At the LDA level, Au2Zn in Fd-3m (remark: without LO-TO splitting) shows a top zone-centre optical mode of 303 cm-1.
According to PBEsol, hcp Hf in P63/mmc (remark: without LO-TO splitting) has a top zone-centre optical mode of 106 cm-1.
According to PET-OMat-S (machine-learned potential), B2 RuAl in Pm-3m (pressure: 2 GPa) (remark: without LO-TO splitting) has a top zone-centre optical mode of 312 cm-1.
At the PBEsol level, TiSi in Cmmm (pressure: 7.5 GPa) (remark: without LO-TO splitting) shows a top zone-centre optical mode of 394 cm-1.
According to bond-order (force field), ordered Cd0.5Zn0.5Te in P3m1 (biaxially strained by -2.4% in the (0001) plane, cell otherwise fixed) (remark: without LO-TO splitting) has a top zone-centre optical mode of 238 cm-1.
According to PBE, C11b NbSi2 in I4/mmm ((001) plane strained biaxially by -0.5%) (remark: without LO-TO splitting) has a top zone-centre optical mode of 324 cm-1.
According to MACE-MPA-0 (machine-learned potential), B2 RhAl in Pm-3m (remark: without LO-TO splitting) has a top zone-centre optical mode of 262 cm-1.
According to PET-OMat-S (machine-learned potential), Na2CoSiO4 in C2/m (remark: without LO-TO splitting) has a top zone-centre optical mode of 639 cm-1.
Experimentally, AlN (F-43m) has a highest zone-centre phonon of 646 cm⁻¹ (film, infrared spectroscopic ellipsometry). At the PBEsol level, wurtzite AlN in P6_3mc ((0001) plane strained biaxially by +2%) (remark: without LO-TO splitting) shows a top zone-centre optical mode of 700 cm-1.
At the PBE level, NaCa2LaTi4O12 in P-42m (remark: without LO-TO splitting) shows a top zone-centre optical mode of 800 cm-1.
According to MACE-MPA-0 (machine-learned potential), LaScO3 in I4/mcm (remark: without LO-TO splitting) has a top zone-centre optical mode of 712 cm-1.
In experiments on unstrained SiSe2 (bulk chain structure of edge-sharing tetrahedra, Ibam), the highest zone-centre phonon is 515 cm⁻¹ (Raman). According to PBEsol+D3, orthorhombic SiSe2 in Ibam (-0.75% biaxial strain in the (001) plane) (remark: doubtful: it relaxed to a cell whose proportions differ from the given one's by over 8%; without LO-TO splitting) has a top zone-centre optical mode of 506 cm-1.
According to MACE-MPA-0 (machine-learned potential), TiNiCuLi in P4mm (remark: doubtful: it relaxed to a cell whose proportions differ from the given one's by over 8%; without LO-TO splitting) has a top zone-centre optical mode of 352 cm-1.
According to PET-OMat-S (machine-learned potential), Hg3Bi in Fm-3m (remark: without LO-TO splitting) has a top zone-centre optical mode of 46 cm-1.
Measurements on unstrained PbTe (rocksalt, Fm-3m) find a highest zone-centre phonon of 25.81 cm⁻¹ (single crystal, 100 K, inelastic neutron scattering). At the PBE level, altaite (PbTe) ([001] axis strained uniaxially by +0.5%) (remark: without LO-TO splitting) shows a top zone-centre optical mode of 27 cm-1.
According to SevenNet-0 (machine-learned potential), LiBeAs in P4/nmm (remark: without LO-TO splitting) has a top zone-centre optical mode of 491 cm-1.
According to PET-MAD-S 1.6 (machine-learned potential), ordered Mg0.5Hg0.5S in R3m (remark: without LO-TO splitting) has a top zone-centre optical mode of 332 cm-1.
According to GFN1-xTB (tight binding), ordered Sn0.25Si0.75 in P-4m2 (remark: without LO-TO splitting) has a top zone-centre optical mode of 455 cm-1.
According to LDA, PbCdSe2 in P3m1 (remark: without LO-TO splitting) has a top zone-centre optical mode of 188 cm-1.
At the PET-OMat-S (machine-learned potential) level, Ni2AsI in R3m (remark: without LO-TO splitting) shows a top zone-centre optical mode of 262 cm-1.
According to PBE, L10 PtPd in P4/mmm (+1.5% biaxial strain in the (001) plane) (remark: without LO-TO splitting) has a top zone-centre optical mode of 199 cm-1.
At the r2SCAN level, hcp Ru (pressure: 8 GPa) (remark: without LO-TO splitting) shows a top zone-centre optical mode of 276 cm-1.
At the PET-OMat-S (machine-learned potential) level, ordered Sc0.5Ga0.5YN2 in P-42m (remark: without LO-TO splitting) shows a top zone-centre optical mode of 592 cm-1.
At the PBE level, ordered GaP0.5As0.5 in P3m1 (pressure: 1.5 GPa) (remark: without LO-TO splitting) shows a top zone-centre optical mode of 353 cm-1.